GGA-PBEsol run on CsRbBi2F8 (P2/m), +1% biaxial strain in the (010) plane, other dimensions held finished: energy relative to the unstrained structure = 1.183 meV atom⁻¹, average in-plane normal stress (+ tensile, − compressive) = 0.976 GPa
GGA-PBEsol run on MgPb (P6_3/mmc, no. 194) finished: volume per atom = 27.5 A^3/atom
GGA-PBEsol run on Hf2ZrGe3N8 (P1, no. 1) finished: electron band mass = 1.30 m0
GGA-PBE run on SnGeSiN4 (Pm, no. 6) (remark: doubtful) finished: mh* (harmonic average over directions) = 1.649 m0
revTPSS run on HfGeTiSiO8 (I-4m2, no. 119), under 10 GPa pressure finished: electron band mass = 0.39 m0
LDA run on InBP2 (R3m, no. 160) finished: second-order elastic constant C33 = 251.2 GPa, second-order elastic constant C44 = 42.98 GPa, isotropic Poisson ratio (VRH) = 0.290, HV (empirical estimate) = 6.686 GPa, polycrystalline longitudinal sound velocity = 5.806 km/s, aggregate shear-wave velocity VS = 3.159 km/s
GGA-PBE run on Cd4Zn3Se7 (Imm2, no. 44) finished: electron band mass = 0.07 m0
revPBE run on rutile GeO2 (P42/mnm) finished: volume per atom = 10.2 A^3/atom [observed: volume 9.22 Å³/atom (diffraction)]